DFT results

crystal  space group  system  theory  remark  result  experimental value
Ruddlesden-Popper distrontium titanate  -  single point on the r2SCAN geometry  HSE06 with spin-orbit coupling  -  calculated band gap 3.52 eV  band gap 3.52 eV (powder, 295 K, diffuse reflectance)
monoclinic ZrS3 (zirconium trisulphide)  P21/m  -  BEEF-vdW  without LO-TO splitting  highest phonon wavenumber at q = 0 (without LO–TO splitting) 526 1/cm  highest zone-centre phonon 527 cm⁻¹ (298 K, Ag mode, Raman)